Computed values

We ran vdW-DF2 on NaCl-type ytterbium monoselenide and found that its K0 is 45 GPa. Experimentally, it has a bulk modulus of 61 GPa (298 K).
When LiH [Fm-3m] (on the r2SCAN structure) is calculated with G0W0 from r2SCAN, the calculated energy gap is 5.5 eV.
We ran LDA on C15 ZrZn2 and found that its sound velocity, longitudinal is 5.17 km s⁻¹, its shear-wave speed is 2.82 km s⁻¹ and its characteristic Debye temperature Θ is 375 K. In experiments on it, the Debye temperature is 327 K (cubic Laves phase, MgCu2 type, polycrystal, calorimetric, at 0 K, zero field).
We ran B3LYP on α-calcium fluoride and found that its calculated energy gap is 9.5 eV. Measurements on it find a band gap of 12.0 eV.
When orthorhombic CsGdCdSe3 [Cmcm, no. 63] (geometry optimized at the r²SCAN+rVV10 level) is calculated with PBEsol-1/2, the calculated energy gap is 2.5 eV. Experimentally, CsGdCdSe3 (Cmcm) has a band gap of 2.54 eV (single crystal, (001) face).
We ran r2SCAN+rVV10, corrected for spin-orbit coupling on sillenite Bi12GeO20 and found that its formation energy from the elements is -1.3 eV atom⁻¹.
We ran HSEsol on tetragonal platinum(II) sulfide and found that its average volume per atom is 18 Å³/atom. In experiments on PtS (P42/mmc), the volume is 18.36 Å³/atom (diffraction).
When Ti2InC MAX phase is calculated with revPBE (remark: without LO-TO splitting), the highest phonon wavenumber at q = 0 (without LO–TO splitting) is 613 1/cm.
We ran r2SCAN+D4 on TbMnO3 [Pnma] and found that its length of lattice vector a is 5.819 Å, its unit cell dimension b is 7.359 Å and its lattice parameter c is 5.260 Å. As measured, it has a = 5.293, b = 5.838, c = 7.403 Å (orthorhombic distorted perovskite, 300 K, Pbnm setting, diffraction, on the paper's own axes).
When perovskite potassium nickel trifluoride is calculated with AM05, the calculated energy gap is 1.1 eV. Measurements on it find a band gap of 6.2 eV (cubic perovskite, approximate value).
When cubic Laves phase LuFe2 is calculated with AM05, the formation energy from the elements is -0.1 eV atom⁻¹.
When orthorhombic Cs2CdGe3Se8 [P212121, no. 19] is calculated with LAK, the calculated energy gap is 2.0 eV. In the lab, Cs2CdGe3Se8 (P212121) shows a band gap of 2.49 eV (orthorhombic).
When orthorhombic Bi6Cu3S10I [Pnma, no. 62] is calculated with PBE+D3, the length of lattice vector a is 17.290 Å, the unit cell dimension b is 3.969 Å and the lattice parameter c is 27.077 Å. Measurements on it find a = 17.476, b = 4.008, c = 27.391 Å (296 K, diffraction, on the paper's own axes).
When rock-salt potassium fluoride (structure from r2SCAN relaxation) is calculated with CAM-B3LYP, the calculated lowest direct bandgap is 11.39 eV. When KF (Fm-3m) is measured, the band gap is 10.7 eV (rocksalt).
When monoclinic AlVTe2O8 [P21/c, no. 14] is calculated with optB86b-vdW, the formation energy from the elements is -2.0 eV atom⁻¹.
We ran LC-ωPBE on orthorhombic NaSc(SeO3)2 [Pnma, no. 62] (structure from r2SCAN relaxation) and found that its calculated energy gap is 10.8 eV. When it is measured, the optical gap is 5.5 eV (298 K, UV-vis diffuse reflectance).
When cubic Laves phase NbCr2 is calculated with r2SCAN, the c33 is 311 GPa, the c44 is 73.9 GPa and the c66 is 73.9 GPa.
When cubic copper(I) fluoride [F-43m, no. 216] is calculated with r2SCAN, the formation energy from the elements is -0.9 eV atom⁻¹.
We ran vdW-DF-cx on cubic CaTiO3 [Pm-3m] and found that its length of lattice vector a is 3.848 Å. Experimentally, it has a = 3.81 Å (E2_1 (perovskite type), listed as cubic, diffraction).
When orthorhombic Ag2PdO2 [Immm, no. 71] is calculated with vdW-DF2, the calculated energy gap is 0.0 eV.
We ran r2SCAN on rhombohedral KIO3 [R3m] and found that its high-frequency dielectric constant is 3.41.
When orthorhombic gadolinium orthoferrite is calculated with r2SCANh (remark: in its own antiferromagnetic order), the net magnetization is 0.0 Bohr magnetons per atom. Experiment gives GdFeO3 (Pnma) a saturation moment per atom of 0.0098 μB (orthoferrite, in a saturating field, weak ferromagnetic moment of canted antiferromagnet).
When hemimorphite (Zn4Si2O7(OH)2·H2O) is calculated with LDA, the length of lattice vector a is 8.292 Å, the unit cell dimension b is 10.646 Å and the lattice parameter c is 4.964 Å. In the lab, it shows a = 8.388, b = 10.718, c = 5.131 Å (diffraction, on the paper's own axes).
When halite (sodium chloride) (structure from r2SCAN relaxation) is calculated with AFQMC, the energy required to separate the solid into free neutral atoms is 3.38 eV atom⁻¹. When it is measured, the cohesive energy is 153 kcal/mol.
When rock-salt CaSe [Fm-3m] (on the r2SCAN+rVV10 structure) is calculated with RPA, the energy required to separate the solid into free neutral atoms is 4.26 eV atom⁻¹. Measurements on it find a cohesive energy of 776 kJ/mol (heats of formation).
We ran vdW-DF-cx on chalcopyrite silver indium sulfide and found that its length of lattice vector a is 5.842 Å and its lattice parameter c is 11.329 Å. In experiments on AgInS2 (I-42d), a = 5.82 Å (chalcopyrite, 300 K).
When CsSmGeSe4 [P212121] is calculated with SCAN, the formation energy from the elements is -1.3 eV atom⁻¹.
When diamond-cubic Ge [Fd-3m] is calculated with optB88-vdW, the average volume per atom is 24 Å³/atom. In the lab, it shows a volume of 22.64 Å³/atom (298 K, diffraction).
When double perovskite barium magnesium tungstate [Fm-3m, no. 225] is calculated with SCAN, the formation energy from the elements is -3.0 eV atom⁻¹.
We ran HSE06+D3 on chalcopyrite CuGaS2 [I-42d] and found that its c33 is 122 GPa, its c44 is 52.9 GPa and its c66 is 53.3 GPa.
When fcc rhodium is calculated with HSEsol, the shear modulus (isotropic average) is 189 GPa, the isotropic modulus of elasticity E is 474 GPa, the isotropic transverse contraction ratio is 0.254, the c11 is 515 GPa, the c12 is 225 GPa and the c13 is 225 GPa. Experiment gives it a shear modulus of 153 GPa, a Young's modulus of 379 GPa (293 K, low reliability), a Poisson's ratio of 0.27, a C11 of 413 GPa (single crystal) and a C12 of 194 GPa (single crystal).
When tetragonal potassium superoxide [I4/mmm, no. 139] is calculated with LDA, the length of lattice vector a is 3.733 Å and the lattice parameter c is 6.398 Å. Measurements on KO2 (I4/mmm) find a = 4.04, c = 6.704 Å (C11a type, tetragonal).